DFT results

Formula & Symmetry & Case & Method & Volume [Å³/atom] & measured \\
\hline
rhombohedral In$_2$GaAl$_2$Sb$_5$ & R3m & - & r2SCAN meta-GGA & 31.6 & - \\
orthorhombic GaAlP$_2$ & Pmm2 & - & r2SCAN meta-GGA & 20.4 & - \\
tetragonal HgZnTe$_2$ & P-4m2 & under biaxial strain of -1.5% in the (001) plane & r2SCAN meta-GGA & 31.5 & - \\
monoclinic GeSi$_3$ & P2/m & - & r2SCAN meta-GGA & 20.7 & - \\
Zr5Mo & C2/m & - & r2SCAN meta-GGA & 21.8 & - \\
orthorhombic NbGa & Cmcm & - & r2SCAN+SOC & 16.5 & - \\
tetragonal Ti$_2$Ru$_3$Al & P4/mmm & - & r2SCAN meta-GGA & 14.0 & - \\
RaMg2TeS2 & Immm & - & PET-MAD-S 1.6 (machine-learned potential) & 27.4 & - \\
trigonal BaInAlGe$_2$ & P3m1 & - & WC & 26.2 & - \\
rhombohedral In$_3$AlAs$_4$ & R3m & - & HSE06 hybrid DFT & 27.0 & - \\
KZrO3 & C2/m & - & TM & 14.5 & - \\
HfNiZn2 & F-43m & - & MACE-MPA-0 (machine-learned potential) & 14.9 & - \\
cubic MgYCu$_2$ & Fm-3m & - & r2SCAN meta-GGA & 18.1 & - \\
SiGeSe4O12 & P-1 & - & r2SCAN+D3(BJ) & 13.4 & - \\
SeSnTe$_{3}$Ti & P3m1 & - & DFT-LDA & 25.5 & - \\
hexagonal Ti$_2$AgPdGa$_2$ & P-6m2 & at 12 gigapascals & DFT (PBEsol) & 14.3 & - \\
hexagonal RbNbS$_2$ & P-6m2 & - & HSE03 & 20.9 & - \\
monoclinic CuAgB$_2$S$_2$Se$_2$ & C2 & under biaxial strain of -0.8% in the (010) plane & r2SCAN meta-GGA & 16.4 & - \\
hcp Fe & P6$_3$/mmc & - & r2SCAN meta-GGA & 9.9 & Fe (Im-3m): volume 11.77 Å³/atom (300 K, diffraction) \\
hexagonal WN & P-6m2 & - & DFT (PBEsol) & 10.1 & volume 10.23 Å³/atom (diffraction) \\
NiAs-type ScTe & - & - & r2SCAN+SOC & 25.6 & - \\
monoclinic Cu$_2$GeS$_3$ & Cc & uniaxially strained by -0.8% along [001] & PET-MAD-S 1.6 (machine-learned potential) & 18.2 & - \\
orthorhombic PbSnSeTe & Amm2 & under biaxial strain of -1% in the (010) plane & rev-vdW-DF2 & 29.9 & - \\
C49 HfSi$_2$ & - & at 4 gigapascals & r2SCAN meta-GGA & 15.7 & HfSi2 (Cmcm) at ambient pressure: volume 16.23 Å³/atom (diffraction) \\
cubic BaAg$_5$ & F-43m & - & HSE06 hybrid DFT & 22.6 & BaAg5 (P6/mmm): volume 21.94 Å³/atom (diffraction) \\
AlB2N3 & Imm2 & - & DFT-LDA & 7.1 & - \\
orthorhombic ScSF & Pnma & - & r2SCAN meta-GGA & 16.2 & - \\
monoclinic MgZnCd$_2$Te$_4$ & Cm & under biaxial strain of +1.5% in the (010) plane & DFT-LDA & 31.4 & - \\
trigonal Re$_4$S$_3$Se$_5$ & P3m1 & - & DFT-LDA & 17.9 & - \\
tetragonal SrNiZnGe$_2$ & I4mm & - & AM05 & 18.6 & - \\
cubic Mo$_6$AlGe & Pm-3 & - & DFT-LDA & 14.5 & - \\
orthorhombic Cs$_3$RbSb$_2$F$_{10}$ & Amm2 & - & r2SCAN meta-GGA & 20.7 & - \\